Benchmark for Zn3Mo2O9 (P21/m)

### Volume
| source | value | notes |
|---|---|---|
| DFT-PBEsol | 14.69 Å³/atom | calculated |
| r²SCAN+U | 14.63 Å³/atom | calculated |
| DFT-HSE06 | 15.04 Å³/atom | calculated |
| DFT-r2SCAN | 14.63 Å³/atom | calculated |
| r²SCANh | 14.57 Å³/atom | calculated |
| HSEsol | 14.52 Å³/atom | calculated |
| r²SCAN+rVV10 | 14.28 Å³/atom | calculated |
| measured | 14.68 Å³/atom | diffraction |